First-principles data

At the r2SCAN+rVV10 level, Al$_2$Ge$_4$O$_{11}$ (P$\bar{1}$, No. 2) shows a directional harmonic mean hole mass ⟨1/m$_h$*⟩⁻¹ of 3.215 m_e.
According to PET-OMat-S (machine-learned potential), ordered Sc$_{0.75}$Al$_{0.25}$N (P4/mmm, No. 123) (remark: without LO-TO splitting) has a highest phonon wavenumber at q = 0 (without LO–TO splitting) of 742 cm^-1.
At the PBEsol level, Ni$_2$MnHg (Fm$\bar{3}$m, No. 225) (lattice fixed to that of Ni$_2$MnIn) shows a calculated energy band gap of 0.00 eV.
According to r2SCAN, CoPt$_2$NiAl$_4$ (Pm, No. 6) has an E$_{form}$ of -0.79 eV per atom.
According to CHGNet 0.3.0 (machine-learned potential), 2H-LiNbS$_2$ ([11$\bar{2}$0] axis strained uniaxially by -2.4%) has an energy relative to the unstrained structure of 1.902 meV/atom and a uniaxial stress (+ tensile, − compressive) of -1.625 GPa.
According to PBEsol, Pb$_3$SnTi$_2$O$_9$ (P4/mmm, No. 123) has a density of 8.646 g/cm^3, a nearest-neighbor distance averaged over all atoms of 2.123 Å, a cell parameter a of 3.982 Å, a cell length c of 11.87 Å and an average distance from the Sn site to its 6 nearest neighbors of 2.021 Å.
According to MACE-MPA-0 (machine-learned potential), SrZn$_{13}$ (Fm$\bar{3}$c, No. 226) (ε$_{biax}$ = -3% in the (001) plane) has an energy relative to the unstrained structure of 13.70 meV/atom and an average of the two in-plane principal stresses (tension taken as positive) of -4.722 GPa.
At the PBE level, GeSi$_2$O$_6$ (C222, No. 21) ([001] axis strained uniaxially by -2%) (remark: doubtful) shows a min. Ge–1NN distance of 1.758 Å and a longest Ge bond length in the first coordination shell of 1.758 Å.
According to PBEsol, Ti$_2$Ni (Fd$\bar{3}$m, No. 227) has a density of states within about 0.4 eV of the Fermi energy of 1.464 states/eV per atom.
According to PBEsol, SiO$_2$ (Cc, No. 9) (under 6 GPa pressure) has a calculated energy band gap of 5.90 eV. As measured, SiO2 (phase not stated) at ambient pressure has a band gap of 9.0 eV (300 K).
According to GLLB-SC, cubic SrTiO$_3$ (ε$_{biax}$ = +1% in the (111) plane) has a calculated energy band gap of 3.73 eV. Experimentally, unstrained SrTiO3 (Pm-3m) has a band gap of 3.2 eV (298 K).
According to PW91, Sc$_2$BN$_3$ (P$\bar{3}$m1, No. 164) has an atomic volume of 9.5 Å^3/atom.
According to PBE+D3(BJ), rock-salt LiBr (Fm-3m) has an atomic volume of 19.8 Å^3/atom. In the lab, LiBr (Fm-3m) shows a volume of 20.81 Å³/atom (diffraction).
At the PBE level, Sn$_3$Ge$_2$Pb (P3m1, No. 156) shows a density of 5.852 g/cm^3, a nearest-neighbor distance averaged over all atoms of 2.760 Å, a cell parameter a of 4.538 Å, a cell length c of 11.28 Å and an average distance from the Pb site to its 4 nearest neighbors of 2.868 Å.
At the PBE level, rock-salt TlBr (Fm-3m) shows an atomic volume of 38.8 Å^3/atom. Measurements on TlBr (Pm-3m) find a volume of 31.52 Å³/atom (diffraction).
At the r2SCAN level, Tl3GeF7 (P4/mbm) (+1.6% biaxial strain in the (001) plane) shows a conduction-band effective mass of 0.50 m_e.
According to PBEsol, LuScMn4O8 (C2/m) (remark: not the ground state) has an average distance from the Mn site to its 5 nearest neighbors of 2.003 Å.
At the PW91 level, GeScInTe$_4$ (Cmme, No. 67) (remark: doubtful: it includes the strain energy of another functional's geometry) shows an E$_{form}$ of -0.47 eV per atom.
According to PBE+U, V$_3$SbO$_6$ (R3, No. 146) has a cell parameter a of 5.274 Å and a cell length c of 14.52 Å.
At the PBE level, Au2Ni3Sb2 (Cm) shows a density of 11.30 g/cm^3, a nearest-neighbor distance averaged over all atoms of 2.589 Å, a cell parameter a of 11.90 Å, a lattice parameter b of 4.019 Å, a cell length c of 5.304 Å and a lattice parameter β (conventional cell) of 109.6 deg.
According to LDA, VNiGe2Si2 (F222) has an atomic volume of 13.2 Å^3/atom.
At the r2SCAN level, LaLuGa2O6 (I-42m) shows an atomic volume of 11.2 Å^3/atom.
According to LDA, AuAg$_{12}$In$_3$ (Pmmm, No. 47) has a density of states within about 0.4 eV of the Fermi energy of 0.299 states/eV per atom.
According to PBEsol, Mo2Ni3P (P63/mmc) (-2.25% biaxial strain in the (10-10) plane, other dimensions held) has a density of states within about 0.4 eV of the Fermi energy of 0.793 states/eV per atom, an energy relative to the unstrained structure of 27.69 meV/atom and an average of the two in-plane principal stresses (tension taken as positive) of -17.25 GPa.